r2SCAN+U run on MnCrO3(OH) (Cc) finished: volume = 8.5 Å³/atom
r2SCAN+U run on Mn2TiO4(OH)2 (C2/m) finished: volume = 9.3 Å³/atom
r2SCAN run on monoclinic AgAsO3 (#12) finished: volume = 12.7 Å³/atom; vs experiment: AgAsO3 (Pca21): volume 13.57 Å³/atom (diffraction)
r2SCAN+rVV10 run on hexagonal RbNb3S6 (#189) finished: volume = 24.5 Å³/atom
HSE06 run on Ag2PbS2 (P-3m1) finished: volume = 22.4 Å³/atom
PBE run on orthorhombic MgRhIn (#47) finished: volume = 20.8 Å³/atom
r2SCAN+rVV10 run on LuOCl (Pmmn) finished: volume = 20.5 Å³/atom
PBE run on rhombohedral Tm3Au4 (#148) finished: volume = 21.8 Å³/atom
r2SCAN run on hexagonal TiTaC2 (#194) finished: volume = 10.8 Å³/atom
r2SCAN run on orthorhombic Ni4O5 (#63) finished: volume = 8.9 Å³/atom
r2SCAN run on orthorhombic VRe2B (#63) finished: volume = 12.0 Å³/atom
PBE run on KInSnS4 (P21/m) finished: volume = 27.7 Å³/atom
r2SCAN+rVV10 run on orthorhombic TlScSb2O8 (#44) finished: volume = 12.3 Å³/atom
r2SCAN+rVV10 run on monoclinic Bi7O6S2F5 (#8) finished: volume = 16.3 Å³/atom
HSEsol run on rhombohedral PbSnS2 (#166) finished: volume = 24.6 Å³/atom
r2SCAN+rVV10 run on monoclinic FeGa4N5 (#5) finished: volume = 11.3 Å³/atom
r2SCAN run on orthorhombic YMn2PdO6 (#65) finished: volume = 11.2 Å³/atom
r2SCAN+rVV10 run on Cs2CuHgCl6 (P42/mnm) finished: volume = 27.9 Å³/atom
r2SCAN run on monoclinic RbBiO2 (#15) finished: volume = 21.4 Å³/atom
r2SCAN run on Ni2RhPtSi2 (P-62m) finished: volume = 12.3 Å³/atom
r2SCAN+rVV10 run on Cs2PtS2 (Immm) finished: volume = 28.4 Å³/atom
r2SCAN run on orthorhombic MnCoSi (#46) finished: volume = 11.9 Å³/atom; vs experiment: MnCoSi (Pnma): volume 12.34 Å³/atom (diffraction)
r2SCAN+rVV10 run on B2O3 (P21) finished: volume = 8.9 Å³/atom; vs experiment: B2O3 (P3121): volume 9.05 Å³/atom (diffraction)
r2SCAN run on hexagonal Ba3Ti3O6(BO3)2 (#189) finished: volume = 12.8 Å³/atom; vs experiment: volume 13.03 Å³/atom (diffraction)